Calculated properties

Task: estimate the HSE06@PBE result for ordered ZnS0.5Te0.5 [P3m1, No. 156] (external pressure of 1.5 GPa).
Answer: computed band gap Eg 1.1 eV
As measured, ZnS0.5Te0.5 (alloy) at ambient pressure has a band gap of 2.36 eV.

Task: estimate the PBE result for La2YScO6 [P3m1].
Answer: computed band gap Eg 3.5 eV

Q: What does PBE give for Nb3Al3N8 [P-6, No. 174] (external pressure of 15 GPa)?
A: The computed band gap Eg is 0.5 eV.

Q: What does HSE06 give for cubic TiPbO3 [Pm-3m, No. 221]?
A: The computed band gap Eg is 2.7 eV.

Q: What does r2SCANh give for ordered Sn0.5Si0.5O2 [P63, No. 173]?
A: The computed band gap Eg is 4.4 eV.

Task: estimate the PBEsol result for MoWC [P3m1, No. 156] (ε_[1-100] = -3%, uniaxial).
Answer: computed band gap Eg 0.0 eV

Q: What does SCAN give for MoTiN2 [P3m1, No. 156] (ε_biax = -1.5% in the (10-10) plane)?
A: The computed band gap Eg is 0.0 eV.

Task: estimate the r2SCAN result for Pt2Ga [P-62m].
Answer: computed band gap Eg 0.0 eV

Q: What does r2SCAN give for HfSiO4 [C2, No. 5] (with the lattice vectors of GeSiO4)?
A: The computed band gap Eg is 5.1 eV.
In the lab, unstrained HfSiO4 (amorphous) shows a band gap of 6.0 eV.

Q: What does PBE give for SO2 [P41212, No. 92] (remark: doubtful)?
A: The computed band gap Eg is 2.9 eV.

Q: What does HSE06 give for Sc4In3N7 [C2/m] (+2% uniaxial strain along [010])?
A: The computed band gap Eg is 2.6 eV.

Q: What does PBE give for Ni2MnO4 [Fd-3m, No. 227] (remark: not the ground state)?
A: The computed band gap Eg is 0.0 eV.

Q: What does PBE give for Ba3C [P63/mcm, No. 193] ((0001) biaxial strain, ε∥ = +1%, ε⊥ = 0)?
A: The computed band gap Eg is 0.0 eV.

Task: estimate the PBE result for Hg3SSeTe [Imm2, No. 44] (with the lattice vectors of Pb3SSeTe).
Answer: computed band gap Eg 0.0 eV

Task: estimate the PBE result for trigonal Te [P3121].
Answer: computed band gap Eg 0.2 eV
Measurements on Te (P3121) find a band gap of 0.33 eV.

Task: estimate the HSE06 result for InAlAsSb [Pmm2].
Answer: computed band gap Eg 0.7 eV

Task: estimate the HSE06 result for rock-salt CsCl (ε_[110] = +2%, uniaxial).
Answer: computed band gap Eg 6.2 eV
In experiments on unstrained CsCl (Pm-3m), the band gap is 8.0 eV.

Q: What does HSE06@PBE give for ZnSnMg6Se8 [C2/m, No. 12]?
A: The computed band gap Eg is 0.8 eV.

Task: estimate the PBE+D3 result for Hg4SSeTe2 [Pm, No. 6].
Answer: computed band gap Eg 0.0 eV

Q: What does PBEsol give for Mn2NiNbO6 [R3] (remark: not the ground state)?
A: The computed band gap Eg is 0.0 eV.

Task: estimate the PBE result for GaY4N5 [R-3m, No. 166] (with the lattice vectors of Sc4GaN5) (remark: doubtful).
Answer: computed band gap Eg 0.2 eV

Task: estimate the SCAN result for Al2Ga4P3Sb3 [Pm, No. 6] (with the lattice vectors of Ga4Al2P3As3) (remark: doubtful: so small a gap may close between the k-points).
Answer: computed band gap Eg 0.1 eV

Task: estimate the LDA result for a sheet of WSeTe.
Answer: computed band gap Eg 1.5 eV

Q: What does PBEsol give for NiCoFe [I4mm, No. 107] (external pressure of 16 GPa)?
A: The computed band gap Eg is 0.0 eV.